crystal	symmetry	theory	result	experiment
MgGa2Se4	I-4	r²SCAN with spin–orbit coupling	r2SCAN gap with SOC 2.42 eV	band gap = 2.96 eV (defect chalcopyrite-like, tetragonal, powder, 300 K, UV-Vis-NIR diffuse reflectance)
YAg2InS4	Imma	r2SCAN	hole effective mass along the c axis 0.41 m0; effective mass of holes in the a direction 1.1 m0; b-axis hole mass m_h,b 1.1 m0	-